We ran DFT (PBEsol) on magnesia (space group P63/m) and found that its volume is 14.3 Å³ per atom. In experiments on MgO (Fm-3m), the volume is 9.34 Å³/atom (diffraction).
When zincblende cadmium sulphide (space group F-43m) (uniaxial strain ∥ [001]: -2%) is calculated with DFT (PBEsol), the volume is 24.6 Å³ per atom. In experiments on unstrained CdS (F-43m), the volume is 24.81 Å³/atom (diffraction).
We ran SOGGA11 on SnGeCO6 (space group P312) and found that its volume is 9.1 Å³ per atom.
We ran GFN1-xTB (tight binding) on hexagonal boron nitride (ε_biax = -2.4% in the (0001) plane) and found that its volume is 8.9 Å³ per atom. When unstrained BN (P63/mmc) is measured, the volume is 9.04 Å³/atom (diffraction).
We ran PET-OMat-S (machine-learned potential) on Eu2Cu2In (space group Immm) and found that its volume is 23.8 Å³ per atom.
When NaPtO6I (space group P312) is calculated with DFT (r2SCAN), the volume is 13.1 Å³ per atom.
We ran HISS on SrZn3Si (space group I4mm) and found that its volume is 19.6 Å³ per atom.
When Cs2KRhH6 (space group Fm-3m) is calculated with hybrid DFT (HSE06), the volume is 17.5 Å³ per atom.
When aluminium telluride (space group Cc) is calculated with DFT (LDA), the volume is 30.6 Å³ per atom.
When ordered WNbGe0.5Si3.5 (space group P4mm) is calculated with r2SCAN+SOC, the volume is 14.2 Å³ per atom.
We ran TM on WPt2Cu (space group P4/mmm) and found that its volume is 14.2 Å³ per atom.
When ordered CaAuAs0.5P0.5 (space group P3m1) is calculated with SG4, the volume is 21.0 Å³ per atom.
When hexagonal lithium iodate (at 5 gigapascals) is calculated with DFT (r2SCAN), the volume is 11.9 Å³ per atom. When LiIO3 (P63) at ambient pressure is measured, the volume is 13.44 Å³/atom (diffraction).
We ran DFT (r2SCAN) on TaWRu3Co3 (space group P4mm) and found that its volume is 13.0 Å³ per atom.
We ran hybrid DFT (HSE06) on gallium (space group Cmcm) and found that its volume is 18.6 Å³ per atom. In experiments on it, the volume is 18.68 Å³/atom (257 K, diffraction).
When Ba3As2P4N8O6 (space group P-1) (uniaxial strain ∥ [001]: +2.4%) is calculated with r2SCANh, the volume is 13.8 Å³ per atom.
When TiAl3-type Pd3In (space group I4/mmm) is calculated with DFT (PBEsol), the volume is 15.6 Å³ per atom.
We ran DFT (PBEsol) on ZrInSe (space group P4/nmm) and found that its volume is 21.1 Å³ per atom.
We ran r2SCAN+D3(BJ)+SOC on KZn2AlS4 (space group I-42m) and found that its volume is 21.5 Å³ per atom.
We ran HISS on AgCd2InO4 (space group I-42m) and found that its volume is 16.1 Å³ per atom.
We ran DFT (r2SCAN) on VInF3 (space group Pm-3m) (ε_biax = -2% in the (111) plane) and found that its volume is 14.4 Å³ per atom.
We ran GFN1-xTB (tight binding) on Ga2AlPAs2 (space group P3m1) (ε_biax = +1.5% in the (0001) plane) and found that its volume is 23.3 Å³ per atom.
When CaLu2S3 (space group P-3m1) is calculated with DFT (r2SCAN), the volume is 20.3 Å³ per atom.
We ran hybrid DFT (HSE06) on NaLaVO4 (space group P4/nmm) (remark: not the ground state) and found that its volume is 12.8 Å³ per atom.